Calculated properties

Crystal  Space group  System  observed  Functional  Remark  Volume [Å3/atom]
ZnMg2O3  I4/mmm, #139  under biaxial strain of +0.8% in the (001) plane  -  DFT (PBEsol)  -  9.6
VAlC2  R3m, #160  -  -  DFT (PBEsol)  -  11.7
NiPdCo2Ge4  Pm, #6  uniaxially strained by +1% along [010]  -  DFT (PBEsol)  -  13.6
silver sulfide  Cmcm, #63  under biaxial strain of -0.5% in the (001) plane  unstrained Ag2S (P21/c): volume = 18.90 Å³/atom (diffraction)  RPBE  -  22.9
ordered Sn0.75Ge0.25Se  I4/mmm, #139  -  -  MACE-MPA-0 (machine-learned potential)  -  26.4
tin dioxide  I-42d, #122  -  SnO2 (P42/mnm): volume = 11.92 Å³/atom (diffraction)  revPBE+D3(BJ)  doubtful: it relaxed to a cell whose proportions differ from the given one's by over 8%  20.7
ordered In0.5Ga0.5Se  P-6m2, #187  -  -  PET-OMat-S+D3(BJ) (machine-learned potential)  -  26.8
Al2Sc4GaN7  I4mm, #107  under biaxial strain of +1.5% in the (110) plane  -  PET-MAD-S 1.6+D3(BJ) (machine-learned potential)  -  10.3